First-principles data

PBE predicts that cubic K2SnBr6 [Fm-3m] has a cell volume per atom of 35 Å^3/atom.
MACE-MPA-0 (machine-learned potential) predicts that Sn2GeSiO8 [Cmmm, #65] (under biaxial strain of +4.5% in the (001) plane) has a cell volume per atom of 11 Å^3/atom.
PBE predicts that Pb5STe4 [I4/mmm, #139] (at 4 GPa) has a cell volume per atom of 31 Å^3/atom.
r2SCAN predicts that Ti6BSi2 [P-62m] has a cell volume per atom of 15 Å^3/atom. Experimentally, it has a volume of 14.86 Å³/atom (diffraction).
PBE predicts that intermetallic TaW [Cmmm, #65] (under uniaxial strain of -1.5% in the [001] direction) has a cell volume per atom of 17 Å^3/atom.
SevenNet-0 (machine-learned potential) gives the yttrium scandium indium nitride YSc2InN4 [Pmm2, #25] a cell volume per atom of 13 Å^3/atom.
PET-MAD-S 1.6 (machine-learned potential) predicts that ZrTa3Si2 [Pmc21] (+1.5% biaxial strain in the (001) plane) has a cell volume per atom of 17 Å^3/atom.
PET-OMat-S+D3(BJ) (machine-learned potential) gives 1T-hafnium diselenide (at 2 GPa) a cell volume per atom of 23 Å^3/atom.
PET-OMat-S (machine-learned potential) gives SnGeSTe [R3m] a cell volume per atom of 27 Å^3/atom.
PET-OMat-S (machine-learned potential) gives BAlSb2 [P-4m2] a cell volume per atom of 24 Å^3/atom.
MACE-MPA-0 (machine-learned potential) predicts that the lanthanum rhodium germanide LaRh2Ge2 [I4/mmm, #139] has a cell volume per atom of 19 Å^3/atom.
PET-MAD-S 1.6 (machine-learned potential) predicts that the potassium indium tin oxide KInSn2O6 [I-42m, #121] (at 4 GPa) has a cell volume per atom of 12 Å^3/atom.
PBEsol predicts that Na2H2OTe [Pm, #6] (under uniaxial strain of -2% in the [010] direction) has a cell volume per atom of 17 Å^3/atom.
PET-OMat-S (machine-learned potential) gives intermetallic TiRu [P4/nmm, #129] a cell volume per atom of 15 Å^3/atom. In the lab, TiRu (Pm-3m) shows a volume of 14.42 Å³/atom (diffraction).
LDA gives In2PAs [Cm, #8] a cell volume per atom of 26 Å^3/atom.
PBE+D3(BJ) predicts that InSb3Se3Te3 [Cm, #8] has a cell volume per atom of 29 Å^3/atom.
PBE predicts that the mercury gallium selenide HgGaSe2 [I-42m, #121] has a cell volume per atom of 26 Å^3/atom.
PET-OMAD-S+D3(BJ) (machine-learned potential) gives InTe [C2/m] (remark: doubtful: it relaxed to a cell whose proportions differ from the given one's by over 8%) a cell volume per atom of 28 Å^3/atom. Measurements on InTe (Fm-3m) find a volume of 29.22 Å³/atom (diffraction).
PBE predicts that the zirconium vanadium iron phosphide Zr2V3Fe9P7 [P-6, #174] has a cell volume per atom of 12 Å^3/atom.
rev-vdW-DF2 predicts that Ge2SbAsTe5 [P3m1, #156] has a cell volume per atom of 29 Å^3/atom.
PBEsol predicts that the hafnium tin oxide HfSnO4 [Pmn2_1, #31] has a cell volume per atom of 12 Å^3/atom.
MACE-MPA-0 (machine-learned potential) predicts that the cesium lutetium manganese oxide CsLuMn2O6 [P-6m2, #187] (at 1.5 GPa) has a cell volume per atom of 13 Å^3/atom.
LDA gives InAl2BP4 [R3m, #160] a cell volume per atom of 19 Å^3/atom.
SevenNet-l3i5 (machine-learned potential) gives the strontium nickel oxide Sr2Ni2O5 [P4/mmm, #123] a cell volume per atom of 13 Å^3/atom.